{"compound": "InTaS2Se2", "space_group": "Pm, monoclinic", "system": "-0.5% biaxial strain in the (100) plane", "method": "PBE+D3(BJ)", "remark": "without LO-TO splitting", "top zone-centre optical mode [cm⁻¹]": 330}
{"compound": "Cd2AgBiO4", "space_group": "Pmc21, orthorhombic", "method": "PBEsol", "average volume per atom [Å³/atom]": 16.1}
{"compound": "Mn2Co4GeSb", "space_group": "R-3m, rhombohedral", "method": "LDA", "magnetization M [Bohr magnetons per atom]": 1.32}
{"compound": "trigonal Te", "system": "at 3 GPa", "method": "PBE+D3(BJ)", "average volume per atom [Å³/atom]": 29.7, "measured": "Te (P3121) at ambient pressure: volume = 34.00 Å³/atom (diffraction)"}
{"compound": "CoPtAl2", "space_group": "P4/mmm, tetragonal", "system": "+2% biaxial strain in the (001) plane", "method": "PBE", "magnetization M [Bohr magnetons per atom]": 0.18}
{"compound": "Sn4SSe7", "space_group": "Pm", "method": "PBE+D3(BJ)", "average volume per atom [Å³/atom]": 26.5}
{"compound": "CaMgCd2Cl8", "space_group": "P2/m, monoclinic", "system": "+2.25% shear strain between [010] and [100]", "method": "PBE", "theoretical energy band gap [eV]": 3.81}
{"compound": "Mg3S2Se", "space_group": "P3m1", "method": "PBEsol", "static dielectric constant κ": 6.9}